At the DFT-r2SCAN level, Y4Cu2Cd3 in P2/m shows a ρ_ph(300 K) along the best-conducting direction (r2SCAN, SOC-corrected where applicable) of 36.63 μΩ-cm.
According to r²SCAN+U, Na4Fe(P3O9)2·2H2O in P-1 has a formation energy from the elements of -2.19 eV/atom.
At the DFT-r2SCAN level, Sc5As2Se4 in No. 12 shows a resistivity ρ at 300 K of 28.5 μΩ-cm.
At the DFT-r2SCAN level, strontium pyrotantalate in No. 227 shows an elastic shear modulus of 105 GPa and a Young's modulus (Y) of 260 GPa.
At the HSEsol level, CuCdAlTe3 in No. 20 shows a calculated lowest direct bandgap of 1.92 eV, a calculated band gap in the presence of spin-orbit coupling of 1.68 eV, a ρ of 5.59 g/cc and an energy relative to competing phases of 13 meV per atom.
According to DFT-r2SCAN, NiAs-type scandium monotelluride has an elastic shear modulus of 37 GPa and a Young's modulus (Y) of 95 GPa.
At the DFT-HSE06 level, Ga2V4O9 in No. 165 shows a calculated VBM–CBM gap of 2.32 eV.
According to HSEsol, Li7NbO6 in No. 1 has a volume per atom of 8.7 Å³/atom.
According to DFT-r2SCAN, fcc Ir in Fm-3m has a bulk modulus B_0 of 379 GPa. In the lab, it shows a bulk modulus of 370 GPa (fcc).
At the r²SCAN, quasi-harmonic to first order level, clinoenstatite-type magnesium metagermanate shows an average linear CTE at room temperature (r2SCAN) of 8.0 ppm/°C, a linear thermal expansivity α averaged from 300 K to 1000 K using the r2SCAN meta-GGA of 9.8 ppm/°C, a mode-averaged Grüneisen parameter at room temperature calculated with the r²SCAN functional of 1.05, a thermal pressure coefficient αK_T at room temperature calculated with r²SCAN of 2.84 MPa/K, a linear thermal expansion coefficient along the a axis at room temperature (r2SCAN) of 9.2 ppm/°C and a coefficient of thermal expansion α_b in the b direction at room temperature calculated with r2SCAN of 10.5 ppm/°C. Experimentally, MgGeO3 (R-3) has a linear thermal expansion coefficient of 7.77 10⁻⁶/K (333 K, X-ray powder diffraction) and a linear thermal expansion coefficient of 6.84 10⁻⁶/K (in the basal plane, 315 K, X-ray powder diffraction).
According to r²SCAN, from the optical spectrum, Sc3Sb2Se in No. 71 has an intraband plasma frequency of 3.70 eV.
At the DFT-r2SCAN level, BaPd2In3 in No. 63 shows a ρ(300 K) for 8 nm × 8 nm wire (r2SCAN, SOC-corrected where applicable) of 62.7 μΩ-cm, a Drude relaxation time at room temperature of 9.0 fs, an electrical resistivity due to phonon scattering at 77 K in the Ziman approximation, using r2SCAN with any correction for spin-orbit interaction of 8.98 μΩ-cm, an intraband plasma energy at the r2SCAN level of 3.59 eV, a r2SCAN phonon-limited temperature coefficient of resistivity α at room temperature with any correction for spin-orbit coupling of 0.343 % per K and a maximum-to-minimum directional resistivity ratio from r2SCAN with any spin-orbit coupling correction of 1.24.